First-principles data

1. BaHfPb2O6 (F-43m): r2SCAN electron effective mass m* 0.37 m₀
2. ScTaRu (Pmmm), on the lattice of HfScRu: PBEsol average DOS within approximately ±0.4 eV of the Fermi level 0.812 states/eV per atom
3. AgLi2LaBi2 (P-3m1): MACE-MPA-0 (machine-learned potential) E_f -0.60 eV/atom
4. HfCrN (P4/nmm): BLYP volume per atom 12.4 A^3/atom
5. gamma-MnS (P63mc): HSE06 (remark: not the ground state; doubtful) calculated band gap 1.93 eV
6. SiC (P3m1), +1% uniaxial strain along [1-100]: mBJ electron effective mass m* 0.39 m₀; vs expt.: unstrained SiC (phase not stated): electron mass = 0.6 m_e
7. alpha-CO: PET-MAD-S 1.6+D3(BJ) (machine-learned potential) incompressibility 3 GPa; vs expt.: CO (P63/mmc): bulk modulus = 1.338 GPa (single crystal, 67.6 K, adiabatic)
8. InAlPAs (Pmm2), +1.5% uniaxial strain along [001]: PET-OMat-S (machine-learned potential) E_strain 1.031 meV per atom, uniaxial stress (tension positive) 0.919 GPa
9. Co2Ni3Al3 (P4/mmm): HSE06 calculated band gap 0.00 eV
10. ZrPtGe (Pnma), +1% biaxial strain in the (001) plane, other dimensions held: r2SCAN mean nearest-neighbor separation 2.630 Å, minimum first-shell coordination distance d_min of Ge 2.542 Å, longest Ge–neighbour distance in the first coordination sphere 2.921 Å
11. Cd2MnPN4 (Fmm2): PBEsol magnetic moment 0.00 μ_B/atom
12. FeAl5 (P-62m), no spin: PBEsol volume per atom 14.2 A^3/atom
13. WFeNi6 (P4/mmm): r2SCAN magnetic moment 0.68 μ_B/atom
14. LaYbH2O4 (Pm), -2.4% biaxial strain in the (100) plane: r2SCAN+rVV10 (remark: 4f levels left out) E_strain 8.616 meV per atom, average in-plane stress (tensile positive) -4.842 GPa
15. FeZn (P4/mmm): PBEsol cell parameter a 2.531 Å, c-axis lattice parameter 3.778 Å, density ρ 8.321 g/cc, mean nearest-neighbor separation 2.531 Å
16. Y2AgCd (P4/mmm), +1.2% biaxial strain in the (001) plane: r2SCAN strain component in the direction normal to (001) -1.147 %
17. K3ScCo2O6 (Pnnm): r2SCAN maximum local spin moment 2.800 Bohr magnetons
18. MgCd2SSe2 (Imm2): MACE-MPA-0 (machine-learned potential) incompressibility 44 GPa
19. YHfGe (P4/nmm): MACE-MPA-0 (machine-learned potential) C44 45.28 GPa, Poisson's ratio (Voigt–Reuss–Hill average) 0.247, longitudinal wave velocity of the polycrystalline aggregate 4.210 km/s, transverse sound velocity v_t of the polycrystalline aggregate 2.440 km/s, θ_D from the mean sound velocity 284.2 K
20. SnTe2 (Pa-3), started as pyrite: LDA volume per atom 34.1 A^3/atom
21. WSn2 (Fddd): HSE06 E_f 0.22 eV/atom
22. TaRhCu2 (Pmmn): PBEsol average DOS within approximately ±0.2 eV of the Fermi level 0.492 states/eV per atom
23. Sn2ZrSe5Te (P3m1): r2SCAN+rVV10 E_f -0.75 eV/atom
24. Sr3Ir (P6322): PBEsol C33 43.47 GPa, C44 14.62 GPa, Poisson's ratio (Voigt–Reuss–Hill average) 0.266, longitudinal wave velocity of the polycrystalline aggregate 2.884 km/s, transverse sound velocity v_t of the polycrystalline aggregate 1.627 km/s, θ_D from the mean sound velocity 159.4 K
25. Sc4BiS3 (I4/mmm), -2% uniaxial strain along [110]: PET-OMAD-S (machine-learned potential) E_strain 2.365 meV per atom, uniaxial stress (tension positive) -1.922 GPa
26. TaV2Nb2Si10 (I4/mmm): PET-OMat-S (machine-learned potential) volume per atom 14.1 A^3/atom
27. Ba4N2BrI (R-3m): r2SCAN electron effective mass m* 0.57 m₀
28. CdZn2SeTe2 (P3m1): PBEsol density ρ 5.695 g/cc, mean nearest-neighbor separation 2.599 Å, cell parameter a 4.283 Å, c-axis lattice parameter 10.59 Å, mean bond length between the Cd site and its 4 nearest neighbours 2.714 Å
29. Ta4IrCu3 (Pmmm), +0.75% uniaxial strain along [010]: SG4 calculated band gap 0.00 eV
30. Cu2CdSnS4 (P1): WC (remark: doubtful: it includes the strain energy of another functional's geometry) relative energy vs. I-42m ordering 69.95 meV per atom
31. Zr4Ag3Pt5Sn4 (P-43m): PBEsol average DOS within approximately ±0.4 eV of the Fermi level 0.407 states/eV per atom
32. C6H15N3O7 (P21), at 3 GPa: r2SCAN+D3(BJ) (remark: without LO-TO splitting) highest-frequency Γ mode without LO–TO splitting 3482 1/cm